DFT results

[HSE06] calcium titanium oxide (Ca₂TiO₄) (Pbam, orthorhombic): calculated least direct gap = 4.33 eV
[vdW-DF3-opt2] rhombohedral lanthanum oxyfluoride: calculated least direct gap = 4.17 eV
[r2SCAN+rVV10] cesium yttrium sulfide (CsYS₄) (P4/nbm, tetragonal): bulk modulus = 48 GPa
[BEEF-vdW, on RPBE's structures] Ta-Pd-Zn compound TaPd₆Zn (P4/mmm, tetragonal), (001) surface plane: adsorption energy of C by BEEF-vdW = 2.77 eV, adsorption energy of CH3 by BEEF-vdW = 1.10 eV, adsorption energy of C less that of CH3 by BEEF-vdW = 1.68 eV
[HSEsol] Mg₈Cd₇SnTe₈Se₈ (P1, triclinic): calculated band gap with spin-orbit coupling = 1.35 eV, density = 4.71 g/cm³, energy above competing phases = 103 meV/atom
[HSE06] Cs₂Sn₂ICl₅ (Amm2, orthorhombic): calculated band gap = 1.56 eV
[r2SCAN] Ba₄SbCl₅ (Pmn2₁, orthorhombic): formation energy = -2.48 eV per atom
[HSE06] Sr2NiH5 (I4mm): calculated band gap = 0.94 eV
[RPA, on RPBE's structures] Pr2N (R-3m), (0001) surface: adsorption energy of CO in the RPA = -1.72 eV
[the RPA on the rivals' mixture (on r2SCAN's orbitals)] ZrSi2-type hafnium disilicide: energy above the rivals' mixture by the RPA = 15 meV per atom
[r2SCAN+rVV10] β-MgCl2 (P-3m1): density = 2.39 g/cm³, energy above competing phases = -1445 meV/atom, cohesive energy = 3.71 eV/atom [experiment: MgCl2 (R-3m): density 2.325 g/cm³ (298 K), cohesive energy 1032.4 kJ/mol, or 3.5666 eV per atom (298.15 K, atomisation enthalpy at 298 K)]
[r2SCAN+rVV10] MgGeF6 (R-3): density = 3.84 g/cm³, energy above competing phases = -117 meV/atom, cohesive energy = 4.58 eV/atom
[r2SCAN] cobalt copper antimonide (CoCuSb₂) (P3̄m1, trigonal), (022̄1) surface plane: work function = 4.59 eV
[HSE06] Li13P4N10Br3 (Fm-3m): formation energy = -1.01 eV per atom
[r2SCAN] TaMo3 (Fm-3m): formation energy = -0.12 eV per atom
[r2SCAN+rVV10] Y₅Ge₃N (P6₃/mcm, hexagonal): formation energy = -1.24 eV per atom
[r2SCAN+rVV10] vanadium gallium nitride (V₃Ga₂N) (P4₁32, cubic), (211) surface plane: surface energy = 2.30 J/m²
[HSE06] lithium magnesium gallium sulfide (LiMg₂GaS₄) (I4̄2m, tetragonal): calculated least direct gap = 4.41 eV, calculated band gap with spin-orbit coupling = 4.40 eV
[r2SCAN] GdB₂O₄(OH) (P2₁/c, monoclinic): bulk modulus = 29 GPa
[r2SCAN] yttrium rhodium phosphide (YRh₃P₂) (C2/m, monoclinic), (113̄) surface plane: work function = 4.29 eV
[RPBE] Ti₂CN(101̄4) surface (R3̄m, rhombohedral) (remark: on (10−14), next to C and Ti): energy of N2's fragments side by side in RPBE = 0.87 eV
[r2SCAN] Ti3ON3 (I-43m): volume = 10.7 Å³ per atom
[RPBE] calcium nickel germanide (CaNiGe₂) (Cmcm, orthorhombic), (110) surface plane: adsorption energy of whole H2S in RPBE = -0.36 eV
[r2SCAN+rVV10] In(IO₃)₂(OH)·H₂O (P1̄, triclinic): volume = 12.5 Å³ per atom [experiment: volume 13.04 Å³/atom (293 K, diffraction)]